Simulation summary

At the MACE-MPA-0 (machine-learned potential) level, Mg3Pr (space group No. 225) (remark: not the ground state) shows a volume of 25.4 Å³ per atom. In the lab, Mg3Pr (Fm-3m) shows a volume of 25.48 Å³/atom (diffraction).
According to DFT-PBEsol, HfZrTiNi3Sn3 (space group No. 8) has a volume of 18.1 Å³ per atom.
At the GFN1-xTB (tight binding) level, In2AlGaP3As (space group No. 6) shows a volume of 24.2 Å³ per atom.
According to DFT-PBE, Ta3Hf3Sb2 (space group No. 25) has a volume of 20.0 Å³ per atom.
According to DFT-PBE, Ru2Pt (space group Immm) has a volume of 14.4 Å³ per atom.
At the DFT-PBEsol level, NiCuAl (space group No. 156) shows a volume of 12.1 Å³ per atom.
According to MACE-MPA-0 (machine-learned potential), MgCu (space group No. 99) has a volume of 16.1 Å³ per atom.
According to PET-MAD-S 1.6 (machine-learned potential), Pb3Si3N8 (space group C2) has a volume of 13.0 Å³ per atom.
According to r2SCAN+D3(BJ), Zn4Se2STe (space group No. 6) has a volume of 22.7 Å³ per atom.
According to MACE-MPA-0 (machine-learned potential), SnGeTe2 (space group No. 8) has a volume of 30.9 Å³ per atom.
According to MS2, CrReO4 (space group No. 215) has a volume of 13.8 Å³ per atom. When CrReO4 (C2/m) is measured, the volume is 10.23 Å³/atom (diffraction).
According to PET-OMAD-S (machine-learned potential), HfPtGe2 (space group No. 31) has a volume of 17.5 Å³ per atom.